## CsBrF2 (Pnnm), at 4 GPa
r²SCAN results
unit-cell edge length a: 4.592 Å
length of lattice vector b: 7.182 Å
c lattice constant: 5.291 Å
mass per unit volume: 4.773 g/cm3
mean nearest-neighbour distance: 2.189 Å
minimum first-shell distance around F: 1.965 Å

## Ta2W2O11 (R-3m)
HSE06+D3 results
unit-cell edge length a: 5.643 Å
c lattice constant: 25.72 Å
mass per unit volume: 6.359 g/cm3
mean nearest-neighbour distance: 1.810 Å

## Ga3PAs2 (P3m1), +1.5% uniaxial strain along [0001]
r²SCAN results
unit-cell edge length a: 3.945 Å
c lattice constant: 9.838 Å
mass per unit volume: 4.883 g/cm3
mean nearest-neighbour distance: 2.414 Å
minimum first-shell distance around As: 2.437 Å
maximum first-shell As–neighbour separation r_max: 2.478 Å

## Ba2Ni (R-3m)
r²SCAN results
unit-cell edge length a: 4.490 Å
c lattice constant: 22.21 Å
mass per unit volume: 4.283 g/cm3
mean nearest-neighbour distance: 3.077 Å
average distance from Ni to its 6 nearest neighbors: 3.077 Å

## Mg3ZnO4 (R-3m)
PBEsol results
unit-cell edge length a: 2.992 Å
c lattice constant: 29.22 Å
mass per unit volume: 4.449 g/cm3
mean nearest-neighbour distance: 2.106 Å

## BaCu2P2 (I4/mmm)
r²SCAN results
unit-cell edge length a: 3.986 Å
c lattice constant: 12.12 Å
mass per unit volume: 5.630 g/cm3
mean nearest-neighbour distance: 2.541 Å

## Hf2GaN (P63/mmc), +1% uniaxial strain along [1-100]
r²SCAN results
unit-cell edge length a: 3.227 Å
c lattice constant: 13.79 Å
mass per unit volume: 11.84 g/cm3
mean nearest-neighbour distance: 2.397 Å
minimum first-shell distance around Hf: 2.239 Å
maximum first-shell Hf–neighbour separation r_max: 2.253 Å

## MnP-type nickel germanide, +2% uniaxial strain along [001]
r²SCAN results
unit-cell edge length a: 5.269 Å
length of lattice vector b: 3.433 Å
c lattice constant: 5.923 Å
mass per unit volume: 8.143 g/cm3
mean nearest-neighbour distance: 2.330 Å
minimum first-shell distance around Ni: 2.330 Å
experiment: NiGe (Pnma): a = 5.4, b = 3.45, c = 5.85 Å (powder, X-ray diffraction, on the paper's own axes)

## AsTeS2 (P1)
rVV10 results
unit-cell edge length a: 4.529 Å
length of lattice vector b: 5.993 Å
c lattice constant: 8.702 Å
mass per unit volume: 3.884 g/cm3
mean nearest-neighbour distance: 2.360 Å

## EuIr2Ge2 (Fmmm)
PBEsol results
unit-cell edge length a: 5.852 Å
length of lattice vector b: 5.853 Å
c lattice constant: 10.44 Å
mass per unit volume: 12.67 g/cm3
mean nearest-neighbour distance: 2.601 Å
average distance from Eu to its 16 nearest neighbors: 3.264 Å

## chalcostibite copper antimony disulfide (Pnma), +1% uniaxial strain along [001]
r²SCAN results
unit-cell edge length a: 6.076 Å
length of lattice vector b: 3.780 Å
c lattice constant: 14.71 Å
mass per unit volume: 4.905 g/cm3
mean nearest-neighbour distance: 2.327 Å
minimum first-shell distance around Sb: 2.435 Å
experiment: CuSbS2 (Pnma): a = 6.018, b = 3.796, c = 14.495 Å (diffraction, on the paper's own axes); unstrained CuSbS2 (chalcostibite, Pnma): density 4.95 g/cm³ (natural mineral)

## ScZrN2 (P4/mmm), -0.5% uniaxial strain along [110]
r²SCAN results
unit-cell edge length a: 3.206 Å
c lattice constant: 4.537 Å
mass per unit volume: 5.848 g/cm3
mean nearest-neighbour distance: 2.260 Å
minimum first-shell distance around N: 2.260 Å
maximum first-shell N–neighbour separation r_max: 2.273 Å

## zincblende mercury selenide, -2% biaxial strain in the (111) plane
r²SCAN results
unit-cell edge length a: 6.150 Å
mass per unit volume: 7.990 g/cm3
mean nearest-neighbour distance: 2.659 Å
minimum first-shell distance around Hg: 2.659 Å
maximum first-shell Hg–neighbour separation r_max: 2.666 Å
strain along the (111) plane normal: 1.887 %
experiment: unstrained HgSe (cubic, F-43m): a = 6.084 Å; unstrained HgSe (tiemannite, F-43m): density 8.39 g/cm³

## Ta8Pd (I4/mmm), at 3 GPa
r²SCAN results
unit-cell edge length a: 9.640 Å
c lattice constant: 3.368 Å
mass per unit volume: 16.49 g/cm3
mean nearest-neighbour distance: 2.821 Å
average nearest-neighbor distance at the 14-coordinate Ta site: 3.016 Å

## hafnium indium carbide MAX phase (P63/mmc)
r²SCAN results
unit-cell edge length a: 3.315 Å
c lattice constant: 14.79 Å
mass per unit volume: 11.41 g/cm3
mean nearest-neighbour distance: 2.484 Å
closest interatomic contact involving indium: 3.135 Å
experiment: a = 3.304 Å (powder, X-ray diffraction), density 11.57 g/cm³ (theoretical density from lattice parameters)

## HfTaMo2 (Fm-3m)
r²SCAN results
unit-cell edge length a: 6.517 Å
mass per unit volume: 13.23 g/cm3
mean nearest-neighbour distance: 2.822 Å

## ZrSbSe (Immm)
r²SCAN results
unit-cell edge length a: 3.818 Å
length of lattice vector b: 5.650 Å
c lattice constant: 13.12 Å
mass per unit volume: 6.851 g/cm3
mean nearest-neighbour distance: 2.736 Å

## Ti3Sn (Pm-3m), +0.5% uniaxial strain along [111]
r²SCAN results
unit-cell edge length a: 4.159 Å
mass per unit volume: 6.056 g/cm3
mean nearest-neighbour distance: 2.935 Å
minimum first-shell distance around Ti: 2.935 Å
maximum first-shell Ti–neighbour separation r_max: 2.946 Å
mean lateral strain ε_lat: -0.087 %
experiment: unstrained Ti3Sn (P63/mmc): density 6 g/cm³

## Fe2Ga2Ge (C2/m)
r²SCAN results
remark: not the ground state
unit-cell edge length a: 7.178 Å
length of lattice vector b: 4.146 Å
c lattice constant: 4.980 Å
mass per unit volume: 7.255 g/cm3
mean nearest-neighbour distance: 2.448 Å
average distance from Ge to its 6 nearest neighbors: 2.446 Å

## Ba2MgB2O6 (R-3m)
r²SCAN results
unit-cell edge length a: 5.350 Å
c lattice constant: 16.53 Å
mass per unit volume: 5.064 g/cm3
mean nearest-neighbour distance: 1.700 Å
experiment: a = 5.343, c = 16.52 Å (X-ray diffraction)

## PbHfO3 (lead hafnate) (R3c)
PBEsol results
unit-cell edge length a: 5.796 Å
c lattice constant: 14.28 Å
mass per unit volume: 10.40 g/cm3
mean nearest-neighbour distance: 2.139 Å

## MgZnO2 (P3m1), +1% biaxial strain in the (0001) plane
r²SCAN results
unit-cell edge length a: 3.292 Å
c lattice constant: 10.16 Å
mass per unit volume: 4.238 g/cm3
mean nearest-neighbour distance: 1.979 Å
minimum first-shell distance around O: 1.968 Å
maximum first-shell O–neighbour separation r_max: 2.002 Å

## Nb2GaB (Cm)
r²SCAN results
unit-cell edge length a: 5.519 Å
length of lattice vector b: 3.186 Å
c lattice constant: 7.132 Å
mass per unit volume: 7.301 g/cm3
mean nearest-neighbour distance: 2.384 Å
average distance from Nb to its 3 nearest neighbors: 2.234 Å

## Na2LiTlI4 (Cmmm), +0.5% biaxial strain in the (010) plane
r²SCAN results
unit-cell edge length a: 9.389 Å
length of lattice vector b: 13.01 Å
c lattice constant: 4.565 Å
mass per unit volume: 4.556 g/cm3
mean nearest-neighbour distance: 3.166 Å
minimum first-shell distance around Tl: 3.447 Å

## SrBi2SnO6 (R3), at 4 GPa
r²SCAN results
unit-cell edge length a: 5.956 Å
c lattice constant: 14.56 Å
mass per unit volume: 8.024 g/cm3
mean nearest-neighbour distance: 2.156 Å

## Be2SnGeP4 (I-4), -1% biaxial strain in the (001) plane
HSE06 results
unit-cell edge length a: 5.231 Å
c lattice constant: 10.70 Å
mass per unit volume: 3.780 g/cm3
mean nearest-neighbour distance: 2.225 Å
minimum first-shell distance around Be: 2.160 Å
maximum first-shell Be–neighbour separation r_max: 2.185 Å

## 2H-tungsten disulfide (P63/mmc), +2% biaxial strain in the (0001) plane
r²SCAN+D3(BJ) results
unit-cell edge length a: 3.232 Å
c lattice constant: 12.31 Å
mass per unit volume: 7.395 g/cm3
mean nearest-neighbour distance: 2.420 Å
minimum first-shell distance around W: 2.420 Å
maximum first-shell W–neighbour separation r_max: 2.420 Å
experiment: unstrained WS2 (C7, P63/mmc): a = 3.15, c = 12.3 Å, density 7.5 g/cm³

## RbTlS (R3m)
r²SCAN results
unit-cell edge length a: 4.343 Å
c lattice constant: 18.94 Å
mass per unit volume: 5.186 g/cm3
mean nearest-neighbour distance: 2.987 Å

## CuAuTe2 (P3m1)
r²SCAN results
unit-cell edge length a: 4.145 Å
c lattice constant: 7.291 Å
mass per unit volume: 7.892 g/cm3
mean nearest-neighbour distance: 2.563 Å

## ScTlSnBr6 (P312), +0.75% uniaxial strain along [1-100]
r²SCAN results
unit-cell edge length a: 7.390 Å
c lattice constant: 6.965 Å
mass per unit volume: 4.299 g/cm3
mean nearest-neighbour distance: 2.772 Å
minimum first-shell distance around Sc: 2.664 Å
maximum first-shell Sc–neighbour separation r_max: 2.668 Å

## Ag3PS4 (P-43m), +1.5% biaxial strain in the (111) plane
HSE06 results
unit-cell edge length a: 5.646 Å
mass per unit volume: 4.457 g/cm3
mean nearest-neighbour distance: 2.251 Å
minimum first-shell distance around Ag: 2.566 Å
maximum first-shell Ag–neighbour separation r_max: 2.623 Å
strain along the (111) plane normal: -1.634 %

## cotunnite-type CaH2 (Pnma)
r²SCAN results
unit-cell edge length a: 5.895 Å
length of lattice vector b: 3.559 Å
c lattice constant: 6.772 Å
mass per unit volume: 1.968 g/cm3
mean nearest-neighbour distance: 2.290 Å
closest interatomic contact involving calcium: 2.241 Å
experiment: a = 5.945, b = 3.592, c = 6.805 Å (powder X-ray diffraction, on the paper's own axes), density 1.9 g/cm³ (orthorhombic, calculated from unit cell)